Crystal, Space group, System, expt., Method, Remark, Result
LiNiP₂O₇, C2, "neutral P vacancy defect, 33-atom supercell", -, r2SCAN, -, mean outward shift of the defect site's first shell of neighbours -0.145 Å; largest shift of a host atom 1.227 Å
rubidium chloride, Pm-3m, "(110) face, 11.0 Å thick", "RbCl (Fm-3m): electron affinity 0.5 eV (film, photoelectric yield with synchrotron radiation)", HSE06@PBE, -, electron affinity 1.0 eV
Ba3EuO4, Pm-3m, -, -, PBE, -, magnetic moment 0.9 μB per atom
gamma-GaSe, R3m, "sheet, 1 layer", -, MACE-MPA-0+D3(BJ) (machine-learned potential), -, cleavage energy 0.3 J/m²
iron monoaluminide, -, "(110)-cut slab, t ≈ 8 Å, outermost Al atoms replaced with Rh", -, PBE, -, calculated band gap 0.0 eV
Pt2GeSi, P21/m, -, -, PBEsol, -, volume 16 Å³ per atom
HfZr2SnO8, I-4, -, -, PW91, doubtful: it includes the strain energy of another functional's geometry, energy of mixing from HfZrO4 and ZrSnO4 in the I41/a structure -0.354 meV/atom
Al₆Te₂SSe₃, -, "substitutional Sb on the Se site (site 2 of 2) in a sheet, 1/9 substitution", -, PBE+D3, doubtful: it includes the strain energy of another functional's geometry, substitution energy 2.3 eV
KAg₃Se₂ (potassium silver selenide), C2/m, -, "a = 16.61, b = 4.384, c = 8.759 Å (crystal structure determination, on the paper's own axes)", PBEsol, -, lattice constant a 16.26 Å; lattice constant b 4.294 Å; lattice constant c 8.692 Å; density 6.274 g/cm³; mean distance to the nearest neighbour 2.723 Å; β of the conventional cell 114.8 °
BaAlBO₃F₂, P-62c, "substitutional K on the Ba site, 1/6 substitution", -, BLYP, -, net spin moment of the cell 1 μB; largest spin moment on one atom 0.065 μB
ω-titanium, -, -, -, r2SCAN, -, density of states within about 0.2 eV of the Fermi level 0.806 states/eV per atom; mean Fermi velocity 2.163 10⁵ m/s
Ga3Al2PSb4, Imm2, -, -, PBEsol, -, volume 27 Å³ per atom